First-principles data

Q: What does rev-vdW-DF2 give for monoclinic NbWSe$_4$ in Cm?
A: The density of states within about 0.2 eV of the Fermi energy is 0.526 states/eV per atom.

Task: estimate the BEEF-vdW result for LiScNbCoCu2Al3 in Pm.
Answer: density of states within about 0.2 eV of the Fermi energy 0.810 states/eV per atom

Task: estimate the DFT-r2SCAN result for orthorhombic Ir$_3$Co$_4$ in Immm (under 3 GPa).
Answer: density of states within about 0.2 eV of the Fermi energy 1.161 states/eV per atom, DOS spin polarization near E$_F$ -35.30 % and highest spin moment of any atom 2.017 μB

Q: What does DFT-r2SCAN give for tetragonal BaCo$_2$Sn$_2$ in I4/mmm?
A: The density of states within about 0.2 eV of the Fermi energy is 0.737 states/eV per atom, the DOS spin polarization near E$_F$ is -18.46 % and the highest spin moment of any atom is 0.850 μB.

Q: What does mTASK give for RbGeO in I4/mmm?
A: The density of states within about 0.2 eV of the Fermi energy is 0.157 states/eV per atom.

Q: What does PBEsol+SOC give for tetragonal Sc$_2$CoAl in P4/mmm?
A: The density of states within about 0.2 eV of the Fermi energy is 0.533 states/eV per atom, the highest spin moment of any atom is 0.729 μB and the maximum magnitude of the site-projected orbital moment is 0.036 μB.

Q: What does MN15-L give for Sc3FeN in Pm-3m?
A: The density of states within about 0.2 eV of the Fermi energy is 0.509 states/eV per atom, the DOS spin polarization near E$_F$ is 14.39 % and the highest spin moment of any atom is 3.131 μB.

Task: estimate the DFT-r2SCAN result for rhombohedral CrHfF$_6$ in R$\bar{3}$.
Answer: density of states within about 0.2 eV of the Fermi energy 0.535 states/eV per atom, DOS spin polarization near E$_F$ 100 % and highest spin moment of any atom 3.555 μB

Q: What does BEEF-vdW give for CaZn in Cmcm?
A: The density of states within about 0.2 eV of the Fermi energy is 0.837 states/eV per atom.

Task: estimate the DFT-PBEsol result for tetragonal LaAgIn$_5$ in P4/mmm (under biaxial strain of -2.25% in the (001) plane, other dimensions fixed) (remark: doubtful).
Answer: density of states within about 0.2 eV of the Fermi energy 0.413 states/eV per atom

Q: What does DFT (LDA) give for orthorhombic TiRhPtCu in Pmmm?
A: The density of states within about 0.2 eV of the Fermi energy is 0.209 states/eV per atom and the mean Fermi speed is 4.129 10⁵ m/s.

Q: What does DFT-r2SCAN give for cubic Hf$_2$Co$_6$C in Fm$\bar{3}$m (NSP calculation)?
A: The density of states within about 0.2 eV of the Fermi energy is 0.919 states/eV per atom.

Task: estimate the AM05 result for cubic Hf$_2$Zr$_6$ON in Fm$\bar{3}$m (+1% strain applied along the [110] axis).
Answer: density of states within about 0.2 eV of the Fermi energy 0.798 states/eV per atom

Task: estimate the DFT (LDA) result for L10 FePt in P4/mmm (+4.5% shear strain between [110] and [001]).
Answer: density of states within about 0.2 eV of the Fermi energy 0.776 states/eV per atom, mean Fermi speed 4.351 10⁵ m/s, DOS spin polarization near E$_F$ -13.71 %, highest spin moment of any atom 2.692 μB, strain energy 12.01 meV/atom and τ$_{shear}$ 6.463 GPa
When FePt (P4/mmm) is measured, the ordered moment is 2.8 μB (for Fe, by neutron diffraction, on a bulk sample).

Q: What does rev-vdW-DF2 give for rhombohedral Sc$_2$STe$_2$ in R$\bar{3}$m (biaxial ε$_∥$ = +0.8%, (0001) plane)?
A: The density of states within about 0.2 eV of the Fermi energy is 0.166 states/eV per atom, the strain energy is 0.719 meV/atom and the mean biaxial stress (tension positive) is 0.699 GPa.

Task: estimate the rMS-RPBEl result for orthorhombic YAu$_4$In in Cmmm (lattice fixed to that of YZn$_4$In).
Answer: density of states within about 0.2 eV of the Fermi energy 0.469 states/eV per atom